| Compound | Symmetry | Case | Method | Result | lab value |
|---|---|---|---|---|---|
| orthorhombic Zr3Sn | Cmcm, orthorhombic | - | HSE06 | calculated E_g 0.00 eV | Zr3Sn (A15, Pm-3n): band gap = 0 eV (a metal, no gap) |
| monoclinic HgTl2PbBr4 | C2/m, monoclinic | - | r2SCAN | calculated minimum vertical band gap 2.591 eV | - |
| marcasite-type RuAs2 | Pnnm, orthorhombic | - | PBEsol | volume per atom 16.6 Å^3/atom | volume = 16.61 Å³/atom (diffraction) |
| rhombohedral Ba2CaZn3O3S3 | R3, rhombohedral | -4.5% (0001) biaxial strain | PBEsol | static k value 10.9 | - |